Computed values

At the hybrid DFT (HSE06) level, the copper(II) molybdate-III(010) surface (t_film = 9.7 Å) (remark: not the ground state; doubtful: two programs disagree under PBEsol) shows a maximum atom-resolved spin moment of 0.782 μ_B. At the hybrid DFT (HSE06) level, Fe2P2O7 (C2/m) shows a maximum atom-resolved spin moment of 3.713 μ_B. At the optB88-vdW level, Mn₂CoAl (F4̄3m) (remark: doubtful: the moment doesn't fit the electron count, so bands are partly filled on this k-mesh) shows a maximum atom-resolved spin moment of 3.020 μ_B. At the r²SCAN+rVV10 level, a neutral Pb-on-Br antisite (site 2 of 3) in Pb2SnBr6 (R-3m) (36-atom cell) (remark: doubtful) shows a maximum atom-resolved spin moment of 1.034 μ_B. According to DFT (r2SCAN), Ga12Al2CN13 (C2) (remark: doubtful: the moment doesn't fit the electron count, so bands are partly filled on this k-mesh) has a maximum atom-resolved spin moment of 0.313 μ_B. At the DFT (r2SCAN) level, a lead atom occupying an aluminum lattice site (13-fold site) in beta-Mn₃Al₉Si (1 of 18 replaced) shows a maximum atom-resolved spin moment of 2.143 μ_B. At the LDA+U level, Sr2NiF6 (P-3m1) shows a maximum atom-resolved spin moment of 1.723 μ_B. According to DFT (r2SCAN), MoPO₅ (P4/n) has a maximum atom-resolved spin moment of 0.872 μ_B. At the r²SCAN+rVV10 level, the CaMnOS(100) surface (Cmc2₁) (t_film = 9.4 Å) (remark: not the ground state) shows a maximum atom-resolved spin moment of 4.100 μ_B. According to DFT (r2SCAN), the (100) surface of Ba2CuGe2O7 (P-421m) (4.2 Å film) has a maximum atom-resolved spin moment of 0.602 μ_B. At the hybrid DFT (HSE06) level, Fr₂CrSe₂ (Ibam) shows a maximum atom-resolved spin moment of 3.623 μ_B. According to hybrid DFT (HSE06), the (001) surface of InCrO3 (Pnma) (10.3 Å film) (remark: not the ground state) has a maximum atom-resolved spin moment of 2.593 μ_B. At the DFT (PBEsol) level, the Cs₂MoOCl₅(100) surface (I4mm) (t_film = 3.6 Å) shows a maximum atom-resolved spin moment of 0.442 μ_B. According to DFT (PBEsol), the (001) surface of NiTi2O5 (Cmcm) (4.9 Å film) has a maximum atom-resolved spin moment of 1.509 μ_B. At the DFT (r2SCAN) level, N substituting for B (3-fold site) in MgCrFe2B4 (Pmmm) (1 in 16) shows a maximum atom-resolved spin moment of 2.055 μ_B. At the DFT (PBEsol) level, Na3FeF6 (P21/c) shows a maximum atom-resolved spin moment of 4.038 μ_B. At the r²SCAN+D3(BJ) level, a neutral vacancy on the arsenic sublattice in Cs₄Au₂AsBi (Amm2) (supercell of 32 atoms) shows a maximum atom-resolved spin moment of 0.049 μ_B. At the DFT (r2SCAN) level, the Ca₂MnBiO₆(010) surface (C2/m) (t_film = 5.6 Å) (remark: not the ground state) shows a maximum atom-resolved spin moment of 1.747 μ_B. According to N12, haydeeite (MgH₆Cu₃O₆Cl₂) has a maximum atom-resolved spin moment of 0.577 μ_B. At the DFT (r2SCAN) level, a lanthanum atom occupying a strontium lattice site in double perovskite Sr₂CoNbO₆ (Fm3̄m) (1 of 8 replaced) shows a maximum atom-resolved spin moment of 2.990 μ_B. At the DFT (PBEsol) level, a (110)-oriented film of Cs₂LiFeCl₆ (~14 Å thick, outermost Cl replaced by Br) shows a maximum atom-resolved spin moment of 3.832 μ_B. According to DFT (r2SCAN), Na2IrF6 (P-31m) has a maximum atom-resolved spin moment of 0.605 μ_B. At the vdW-DF-cx level, LiMgFeO₃ (C2) shows a maximum atom-resolved spin moment of 3.857 μ_B. At the HISS level, neptunium monotelluride (Pm3̄m) shows a maximum atom-resolved spin moment of 4.086 μ_B. At the MGGAC level, the HoTlSe₂(112̄0) surface (R3̄m) (t_film = 4.1 Å) shows a maximum atom-resolved spin moment of 3.942 μ_B. At the DFT (PBEsol) level, KNaOsCl₆ (P312) shows a maximum atom-resolved spin moment of 1.214 μ_B. According to DFT (r2SCAN), MnAl2Ga (P42/mnm) has a maximum atom-resolved spin moment of 1.155 μ_B. According to DD-r²SCANH, Cu₂MnSiS₄ (I4̄2m) has a maximum atom-resolved spin moment of 4.471 μ_B. Measurements on Cu2MnSiS4 (Pmn21) find an ordered moment of 4.1 μB (for Mn, give or take 0.1, at 2 K, by neutron diffraction, on a powder). According to DFT (r2SCAN), a sodium atom occupying a barium lattice site (site 1 of 3) in Ba₅Ta₄O₁₅ (P3̄m1) (1 of 5 replaced) has a maximum atom-resolved spin moment of 0.084 μ_B. At the hybrid DFT (HSE06) level, a neutral Ni-on-Pt antisite (next to 4 Fe, 4 Ni and 4 Pt) in Fe2Pt3Ni3 (F222) (32-atom cell) shows a maximum atom-resolved spin moment of 3.657 μ_B. According to SOGGA, the (110) surface of SrV3O8 (C2/m) (4.7 Å film) has a maximum atom-resolved spin moment of 0.870 μ_B. At the hybrid DFT (HSE06) level, Mn₃Pt₁₂Ga (P4/mmm) shows a maximum atom-resolved spin moment of 4.354 μ_B.